Calculated properties

Formula; Space group; experimental value; Functional; Result
Ba2Ge; Pnma; -; r²SCAN; "dν/dP of the highest-wavenumber mode 6.4 cm-1/GPa; mode gamma of the highest-energy phonon 1.10; minimum mode Grüneisen parameter γ_min (ω ≥ 50 cm-1) -0.1; incompressibility 23 GPa"
SrMg2Pt; Cmcm; -; r²SCAN; "dν/dP of the highest-wavenumber mode 4.6 cm-1/GPa; mode gamma of the highest-energy phonon 0.72; minimum mode Grüneisen parameter γ_min (ω ≥ 50 cm-1) 0.49; incompressibility 43 GPa"
TaRuP; Pnma; -; r²SCAN; "dν/dP of the highest-wavenumber mode 2.6 cm-1/GPa; mode gamma of the highest-energy phonon 1.72; minimum mode Grüneisen parameter γ_min (ω ≥ 50 cm-1) 1.72; incompressibility 284 GPa"
Ce3Ni13B2; P6/mmm; -; r²SCAN; "dν/dP of the highest-wavenumber mode 5.2 cm-1/GPa; mode gamma of the highest-energy phonon 1.33; incompressibility 158 GPa"
SnWO4; Pnna; bulk modulus = 73.6 GPa (synchrotron powder XRD in a diamond-anvil cell); r²SCAN; "dν/dP of the highest-wavenumber mode 4.0 cm-1/GPa; mode gamma of the highest-energy phonon 0.33; minimum mode Grüneisen parameter γ_min (ω ≥ 50 cm-1) -9.4; incompressibility 82 GPa"
MgSb2S4; C2/m; -; r²SCAN+rVV10; "dν/dP of the highest-wavenumber mode -4.3 cm-1/GPa; mode gamma of the highest-energy phonon -0.31; minimum mode Grüneisen parameter γ_min (ω ≥ 50 cm-1) -0.38; incompressibility 24 GPa"
CaMg2Sb2; P-3m1; -; r²SCAN+rVV10; "dν/dP of the highest-wavenumber mode 5.2 cm-1/GPa; mode gamma of the highest-energy phonon 0.91; minimum mode Grüneisen parameter γ_min (ω ≥ 50 cm-1) 0.91; incompressibility 44 GPa"
ZnMn3O7; R-3; -; r²SCAN+U; "dν/dP of the highest-wavenumber mode 5.6 cm-1/GPa; mode gamma of the highest-energy phonon 0.78; minimum mode Grüneisen parameter γ_min (ω ≥ 50 cm-1) 0.0; incompressibility 99 GPa"
D03 trimanganese silicide; -; -; r²SCAN; "dν/dP of the highest-wavenumber mode 3.3 cm-1/GPa; mode gamma of the highest-energy phonon 1.87; minimum mode Grüneisen parameter γ_min (ω ≥ 50 cm-1) 1.44; incompressibility 197 GPa"
InGa3O6; Cm; -; r²SCAN; "dν/dP of the highest-wavenumber mode 3.7 cm-1/GPa; mode gamma of the highest-energy phonon 0.41; incompressibility 86 GPa"
BiRhS; P2_13; -; r²SCAN; "dν/dP of the highest-wavenumber mode 3.1 cm-1/GPa; mode gamma of the highest-energy phonon 1.19; minimum mode Grüneisen parameter γ_min (ω ≥ 50 cm-1) 0.7; incompressibility 119 GPa"
Ag2Cr2SbS6; C2/m; -; r²SCAN; "dν/dP of the highest-wavenumber mode 8.7 cm-1/GPa; mode gamma of the highest-energy phonon 1.12; minimum mode Grüneisen parameter γ_min (ω ≥ 50 cm-1) -2.0; incompressibility 50 GPa"
La3Pt4; R-3; -; r²SCAN; "dν/dP of the highest-wavenumber mode 2.2 cm-1/GPa; mode gamma of the highest-energy phonon 1.50; minimum mode Grüneisen parameter γ_min (ω ≥ 50 cm-1) 1.0; incompressibility 97 GPa"
ruthenium diboride (RuB2); Pmmn; bulk modulus = 281 GPa (X-ray diffraction under pressure); r²SCAN; "dν/dP of the highest-wavenumber mode 4.0 cm-1/GPa; mode gamma of the highest-energy phonon 1.41; minimum mode Grüneisen parameter γ_min (ω ≥ 50 cm-1) 0.99; incompressibility 293 GPa"
MnCu7; Fm-3m; -; r²SCAN; "dν/dP of the highest-wavenumber mode 3.8 cm-1/GPa; mode gamma of the highest-energy phonon 2.04; minimum mode Grüneisen parameter γ_min (ω ≥ 50 cm-1) 1.6; incompressibility 148 GPa"
La2NiRuO6; P2_1/c; -; r²SCAN+U; "dν/dP of the highest-wavenumber mode 6.0 cm-1/GPa; mode gamma of the highest-energy phonon 1.48; minimum mode Grüneisen parameter γ_min (ω ≥ 50 cm-1) -1.25; incompressibility 164 GPa"
Nb3Ga2; P4/mbm; -; r²SCAN; "dν/dP of the highest-wavenumber mode 3.0 cm-1/GPa; mode gamma of the highest-energy phonon 1.71; minimum mode Grüneisen parameter γ_min (ω ≥ 50 cm-1) 1.2; incompressibility 178 GPa"
NiAs-type CoSb; P63/mmc; -; r²SCAN; "dν/dP of the highest-wavenumber mode 4.5 cm-1/GPa; mode gamma of the highest-energy phonon 1.86; minimum mode Grüneisen parameter γ_min (ω ≥ 50 cm-1) 1.86; incompressibility 112 GPa"
Be2TeS; I-42d; -; r²SCAN; "dν/dP of the highest-wavenumber mode 8.7 cm-1/GPa; mode gamma of the highest-energy phonon 1.10; minimum mode Grüneisen parameter γ_min (ω ≥ 50 cm-1) 0.2; incompressibility 75 GPa"
lanthanum oxycarbonate (La2O2(CO3)); C2/c; -; r²SCAN; "dν/dP of the highest-wavenumber mode 5.5 cm-1/GPa; mode gamma of the highest-energy phonon 0.40; minimum mode Grüneisen parameter γ_min (ω ≥ 50 cm-1) -4.5; incompressibility 115 GPa"
Y5Ir3; P4/ncc; -; r²SCAN; "dν/dP of the highest-wavenumber mode 2.8 cm-1/GPa; mode gamma of the highest-energy phonon 1.08; minimum mode Grüneisen parameter γ_min (ω ≥ 50 cm-1) 0.5; incompressibility 88 GPa"
tetragonal MnFeAs; -; -; r²SCAN; "dν/dP of the highest-wavenumber mode 3.9 cm-1/GPa; mode gamma of the highest-energy phonon 1.42; minimum mode Grüneisen parameter γ_min (ω ≥ 50 cm-1) 0.79; incompressibility 95 GPa"
HfNi4P2; P4_2/mnm; -; r²SCAN; "dν/dP of the highest-wavenumber mode 2.9 cm-1/GPa; mode gamma of the highest-energy phonon 1.59; minimum mode Grüneisen parameter γ_min (ω ≥ 50 cm-1) 1.59; incompressibility 215 GPa"
SrCu2O2; I4_1/amd; -; r²SCAN; "dν/dP of the highest-wavenumber mode 6.4 cm-1/GPa; mode gamma of the highest-energy phonon 0.79; minimum mode Grüneisen parameter γ_min (ω ≥ 50 cm-1) -1.6; incompressibility 76 GPa"